Crystal	Symmetry	Case	Method	Result	experiment
orthorhombic Fe$_{14}$AlSi	Cmmm	-	r²SCAN	calculated electronic band gap 0.00 eV	-
monoclinic AsS$_2$	C2/m	-	HSE06+D3	⟨d⟩ from the As site to its 5 NNs 2.514 Å	-
orthorhombic B$_5$PBi$_2$Sb$_2$	Imm2	-	GGA-PBEsol	mean atomic volume 17.3 Å^3/atom	-
C12H16CdN2O8	C2/m	at 1.5 GPa	r²SCAN+D3(BJ)	mean atomic volume 8.8 Å^3/atom	C12H16CdN2O8 (C2/m) at ambient pressure: volume = 9.86 Å³/atom (293 K, diffraction)
hexagonal cadmium telluride	-	[11$\bar{2}$0], [1$\bar{1}$00] shear strain component = +2.4%	HSE	electron effective mass m* 0.10 m_0	unstrained CdTe (F-43m): electron mass = 0.11 m_e (density-of-states)
UNi5	F-43m	+2% biaxial strain in the (001) plane	r²SCAN+SOC	calculated electronic band gap 0.00 eV	-
Sc6AlGaO2	Fmmm	-	HSE	calculated electronic band gap 0.00 eV	-
orthorhombic LaCd$_2$SiN	Cmcm	-	r²SCAN	density of states within about 0.2 eV of the Fermi energy 0.173 states/eV per atom	-
monoclinic Sc$_3$Au$_2$Zn$_2$Ge$_2$	Cm	-	r²SCAN	theoretical density 8.262 g/cm^3; mean nearest-neighbor separation 2.622 Å; a 10.13 Å; lattice parameter b 4.345 Å; lattice constant c 8.120 Å; cell angle beta (conventional cell) 115.2 °	-
orthorhombic Fe$_3$Ni$_5$	Cmmm	-	GGA-PBEsol	density of states within about 0.2 eV of the Fermi energy 0.768 states/eV per atom; DOS spin polarization near E$_F$ -56.88 %; maximum atom-resolved spin moment 2.697 μB	-
tetragonal La$_2$NiO$_4$	I4/mmm	-	GGA-PBEsol	net magnetization 0.00 μB per atom	-
CdHg2SSe2	Imm2	-	HSE	calculated direct band gap 0.479 eV	-